r²SCAN predicts that CsAgO (cesium silver oxide) (space group #63) has a volume of 30.0 Å3/atom. In the lab, CsAgO (I4/m) shows a volume of 27.01 Å³/atom (diffraction).

r²SCAN predicts that Ba2CoAs2 (space group C2/m) has a volume of 29.9 Å3/atom.

PBE gives CuTaW2S6 (copper tantalum tungsten sulfide) (space group #193) a volume of 17.4 Å3/atom.

PBE predicts that CsBaCl3 (cesium barium chloride) (space group #62) has a volume of 37.8 Å3/atom.

PBE gives Au2CrO6 (gold chromium oxide) (space group #15) a volume of 25.8 Å3/atom.

r2SCAN+rVV10 gives MnVF4 (space group Cmmm) a volume of 12.5 Å3/atom.

r²SCAN predicts that SrN (space group P-62m) has a volume of 17.4 Å3/atom.

r²SCAN gives the Na-Rh-Tl compound NaRhTl2 (space group #63) a volume of 22.8 Å3/atom.

r²SCAN predicts that TlInO2 (thallium indium oxide) (space group #166) has a volume of 15.5 Å3/atom.

optB86b-vdW gives TlLaF6 (thallium lanthanum fluoride) (space group #123) a volume of 11.6 Å3/atom.

r²SCAN predicts that CoTcO4 (cobalt technetium oxide) (space group #109) has a volume of 9.7 Å3/atom.

PBE predicts that KSbF6 (space group Cmcm) has a volume of 27.5 Å3/atom.

HSE06 predicts that BaDyNbO6Sr (space group #216) has a volume of 14.8 Å3/atom.

PBEsol predicts that LiH6AsO6 (space group P31c) has a volume of 7.2 Å3/atom.

PBE gives needle-like strontium hafnium selenide (space group #62) a volume of 26.2 Å3/atom.

r2SCAN+rVV10 predicts that Eu2SiO4 (europium(II) orthosilicate) (space group #20) has a volume of 14.2 Å3/atom. Experimentally, Eu2SiO4 (Pnma) has a volume of 14.10 Å³/atom (diffraction).

r2SCAN+rVV10 predicts that RbMn2AlO6 (rubidium manganese aluminum oxide) (space group #148) has a volume of 14.0 Å3/atom.

r2SCAN+rVV10 predicts that PbFCl-type calcium hydride bromide has a volume of 19.3 Å3/atom. Experimentally, CaHBr (P4/nmm) has a volume of 19.62 Å³/atom (diffraction).

r²SCAN predicts that NaVW2O8 (sodium vanadium tungsten oxide) (space group #3) has a volume of 11.4 Å3/atom.

HSE06+D3 predicts that AgBrHgS (space group #51) has a volume of 25.9 Å3/atom. Experimentally, it has a volume of 26.49 Å³/atom (diffraction).

PBEsol predicts that RbPaSe3 (rubidium protactinium selenide) (space group #166) has a volume of 34.3 Å3/atom.

r²SCAN gives Gd3BSb (space group Pm-3m) a volume of 25.7 Å3/atom.

r²SCAN gives LuThTaO6 (lutetium thorium tantalum oxide) (space group #174) a volume of 10.9 Å3/atom.

r²SCAN predicts that RbLuTe2 (rubidium lutetium telluride) (space group #166) has a volume of 36.3 Å3/atom.